First-principles data

formula  space group  experiment  functional  result
MgPt2Zn2  C2/m  -  r2SCAN meta-GGA  unscreened Drude plasma energy 7.05 eV; lowest principal unscreened plasma frequency 6.69 eV; energy of the lowest plasmon mode 15.71 eV; −ε_1/ε_2 at 633 nm 0.71; solar absorptivity of the opaque material 32 %; fraction of daylight transmitted by a 10-nm-thick film 36 %
Ag1 Bi1 Cl6 Pb1  #163  -  r²SCAN+rVV10  volume 28.6 Å3/atom
Co1 Fe12 Ge3  #221  -  r2SCAN meta-GGA  density of electronic states at ε_F 0.68 per eV per atom
Co1 F5 Sc1  #15  -  r²SCAN+U  n(Co 3d) per atom summed over filled states 7.1; DOS-weighted average of E − E_VBM over occupied Co 3d states -2.17 eV; n(Sc 3d) per atom summed over filled states 1.0; DOS-weighted average of E − E_VBM over occupied Sc 3d states -4.44 eV; n(F 2p) per atom summed over filled states 5.6; DOS-weighted average of E − E_VBM over occupied F 2p states -3.69 eV
gadolinium tungstate  #60  -  r2SCAN meta-GGA  n(O 2p) per atom summed over filled states 4.8; DOS-weighted average of E − E_VBM over occupied O 2p states -1.62 eV
titanium diantimonide  #140  bulk modulus = 91 GPa (CuAl2-type, resonant ultrasound spectroscopy)  r2SCAN meta-GGA  bulk modulus B_0 94 GPa
Ir4 Ti4 Zr5  #87  -  r2SCAN meta-GGA  worst-axis ρ_0λ 27.1 ×10⁻¹⁶ Ω m²
chloronitrobenzene  #2  -  r²SCAN+rVV10  effective hole mass at 21 degrees from the direction perpendicular to the a–c plane 6.2 m0; hole effective mass m_h* at 10° to the [011] axis 10 m0; hole effective mass m_h* at 22° to the [10−1] axis 39 m0